Simulation summary

compound	space group	case	theory	remark	result	observed
B1 Co1 Nb1	P-62m	-	PBEsol	doubtful	spin polarisation near the Fermi level 10.80 %; largest spin moment on one atom 0.189 μB	-
Cu	Fm-3m	-	PBEsol	-	volume 11.3 Å³ per atom	volume 11.50 Å³/atom (diffraction)
GaAlAs2	P3m1	-	GFN1-xTB (tight binding)	-	lowest optical phonon at the zone centre (negative if imaginary) 43.75 cm⁻¹	-
vacancy-ordered double perovskite K2SnBr6	Fm-3m	(001) in-plane biaxial strain of +1.6%, no out-of-plane cell relaxation	r²SCAN	-	mean electron effective mass 0.37 electron masses	-
Al1 As2 Ga2 P1	I-4m2	-	LDA	-	lowest optical phonon at the zone centre (negative if imaginary) 80.13 cm⁻¹	-
Ag2AuSn	P3m1	+1% biaxial strain in the (0001) plane	PBEsol	-	volume 18.9 Å³ per atom	-
ordered In0.5Al0.5Sb	P-4m2	-	revPBE+D3(BJ)	-	elastic Debye temperature 231.8 K	-
Bi2 Ge1 Sb2 Te7	P3m1	-1.6% (0001) biaxial strain	PBE0@PBE	doubtful: the step to a band edge, which was taken from another method's bands, may not hold here	calculated smallest direct gap 0.994 eV	-
La1 O4 Ta1	P-4m2	-	PBE	-	volume 12.8 Å³ per atom	La1 O4 Ta1 (Cmc21): volume 13.72 Å³/atom (diffraction)
As4 Au1 Co1	C2/m	-	rev-vdW-DF2	-	calculated band gap 0.00 eV	-
Lu1 Rb1 Te2	I4/mcm	-	SevenNet-0 (machine-learned potential)	-	volume 41.0 Å³ per atom	-
B2 C4 Mn19 Pr5	P6/mmm	-	PBE	-	volume 13.2 Å³ per atom	-